When GaGeMn [No. 129] is calculated with r2SCAN, the electronic density of states near the Fermi level (within about 0.2 eV) is 0.507 states/eV per atom, the spin polarization P close to the Fermi level is -23.99 % and the largest on-site spin moment is 3.316 Bohr magnetons. In experiments on it, the ordered moment is 1.66 μB (Cu2Sb type, for Mn, M(I) site).
We ran HSEsol on LuMgNi2P2 [No. 164] (keeping the MgLaNi2P2 lattice) and found that its electronic density of states near the Fermi level (within about 0.2 eV) is 0.446 states/eV per atom.
We ran r2SCAN on Ge2Si2Ti3W [No. 47] and found that its electronic density of states near the Fermi level (within about 0.2 eV) is 0.487 states/eV per atom.
When AgSc2Zr2 [No. 139] is calculated with HSE03, the electronic density of states near the Fermi level (within about 0.2 eV) is 1.155 states/eV per atom.
We ran AM05 on La2MgZnN [P4/mmm] (at 4.5 GPa) and found that its electronic density of states near the Fermi level (within about 0.2 eV) is 0.671 states/eV per atom.
We ran LDA on AuCa3Pt2 [No. 123] and found that its electronic density of states near the Fermi level (within about 0.2 eV) is 0.361 states/eV per atom.
When CaPdAlSi2 [I-4m2] is calculated with r2SCAN+rVV10, the electronic density of states near the Fermi level (within about 0.2 eV) is 0.207 states/eV per atom.
When C2GePb5 [No. 156] is calculated with r2SCAN, the electronic density of states near the Fermi level (within about 0.2 eV) is 0.294 states/eV per atom.
We ran PBEsol on HfMnNiTi [No. 99] and found that its electronic density of states near the Fermi level (within about 0.2 eV) is 0.752 states/eV per atom, its Fermi-surface average of vF is 3.254 10⁵ m/s, its GH is 58.83 GPa, its E_Hill is 159.0 GPa, its elastic stiffness constant C11 is 291.7 GPa and its elastic stiffness constant C12 is 109.5 GPa.
We ran HSE06 on Pd5VZn [No. 123] and found that its electronic density of states near the Fermi level (within about 0.2 eV) is 0.210 states/eV per atom, its GH is 72.05 GPa, its E_Hill is 187.4 GPa, its elastic stiffness constant C11 is 246.9 GPa, its elastic stiffness constant C12 is 113.0 GPa and its elastic stiffness constant C13 is 126.1 GPa.
We ran LDA on anti-ThCr2Si2-type BiLa2O2 ([001], [100] shear strain component = +3.38%) and found that its electronic density of states near the Fermi level (within about 0.2 eV) is 0.156 states/eV per atom, its E_strained − E_unstrained is 2.237 meV/atom and its shear stress component is 0.944 GPa.
When ScTe3Tl [No. 36] is calculated with r2SCAN+rVV10, the electronic density of states near the Fermi level (within about 0.2 eV) is 0.068 states/eV per atom.
When Al2Mg5Ti [No. 21] is calculated with SOGGA, the electronic density of states near the Fermi level (within about 0.2 eV) is 0.711 states/eV per atom, the spin polarization P close to the Fermi level is 15.07 % and the largest on-site spin moment is 0.603 Bohr magnetons.
We ran r2SCAN+SOC on Cd4SrY [No. 119] (keeping the SrYGa4 lattice) and found that its electronic density of states near the Fermi level (within about 0.2 eV) is 0.778 states/eV per atom.
When BiIn [No. 129] is calculated with LDA (VWN), the electronic density of states near the Fermi level (within about 0.2 eV) is 0.276 states/eV per atom.
We ran r2SCAN on B19 AuTi and found that its electronic density of states near the Fermi level (within about 0.2 eV) is 0.756 states/eV per atom, its Fermi-surface average of vF is 3.618 10⁵ m/s, its spin polarization P close to the Fermi level is 6.41 % and its largest on-site spin moment is 0.992 Bohr magnetons. Experimentally, it has an ordered moment of 0.15 μB (for Ti, at 2 K, by neutron diffraction, on a polycrystal).
We ran SCAN on Al2As3BiGa2 [No. 160] and found that its electronic density of states near the Fermi level (within about 0.2 eV) is 0.044 states/eV per atom.
We ran PBEsol+SOC on AlAsP2Sb2 [No. 164] (remark: doubtful: the k-mesh, or the interpolation on it, may be too coarse) and found that its electronic density of states near the Fermi level (within about 0.2 eV) is 0.394 states/eV per atom.
When Ga2At3 [I41/amd] (+0.75% biaxial strain in the (110) plane) is calculated with PBEsol (remark: doubtful), the electronic density of states near the Fermi level (within about 0.2 eV) is 0.134 states/eV per atom.
When Ba3ZnO [Pm-3m] is calculated with r2SCAN, the electronic density of states near the Fermi level (within about 0.2 eV) is 0.940 states/eV per atom.
We ran SCAN on ordered Zn0.5Cd0.5Se [No. 123] and found that its electronic density of states near the Fermi level (within about 0.2 eV) is 0.271 states/eV per atom and its Fermi-surface average of vF is 3.549 10⁵ m/s.
We ran r2SCAN on Ba2Ga [No. 140] and found that its electronic density of states near the Fermi level (within about 0.2 eV) is 0.875 states/eV per atom, its free-carrier plasma energy averaged over all directions is 2.610 eV, its ab-plane unscreened plasma frequency is 2.343 eV, its Drude plasma energy ħω_p along the c axis is 3.075 eV, its directionally averaged resistivity–mean free path product is 30.71 10⁻¹⁶ Ω m² and its in-plane ρ0 × λ (⊥ c) is 38.14 10⁻¹⁶ Ω m².
We ran HSE06 on Ga3PtSr [No. 107] and found that its electronic density of states near the Fermi level (within about 0.2 eV) is 0.338 states/eV per atom.
When Mo8Ta [No. 139] (under 1.5 GPa pressure) is calculated with PBEsol, the electronic density of states near the Fermi level (within about 0.2 eV) is 0.518 states/eV per atom.